crystal, symmetry, case, method, result, experiment
CsNa2P, Fm-3m, -, HSE06, calculated smallest direct gap 1.603 eV; hole mass (harmonic mean over directions) 0.339 m_e, -
InS, Pnnm, +3.38% shear strain between [010] and [100], mBJ, calculated smallest direct gap 2.409 eV, "unstrained InS (orthorhombic, Pnnm): smallest direct gap 2.58 eV (single crystal, 10 K, optical absorption)"
In5AlGa2PAs7, Pm, "-4.5% biaxial strain in the (100) plane, other dimensions held", B3PW91, calculated smallest direct gap 1.402 eV, -
ordered CaBiO2I0.25Br0.75, Cm, -, HSE06, calculated smallest direct gap 4.426 eV, -
Mg2Pb5S5Se2, Cm, -, HSE06, calculated smallest direct gap 1.326 eV, -
CuAu-type CuInS2, -, -, GW (G0W0@HSE06), calculated smallest direct gap 1.003 eV; median energy of the optical transitions 5.620 eV, "CuInS2 (chalcopyrite, I-42d): band gap 1.5 eV (298 K)"
Pb5H10N2Te2, C2/c, at 6 GPa, LDA, calculated smallest direct gap 0.507 eV, -
InAsS, C2/m, on the lattice of InSbS, M08-SO, calculated smallest direct gap 3.400 eV, -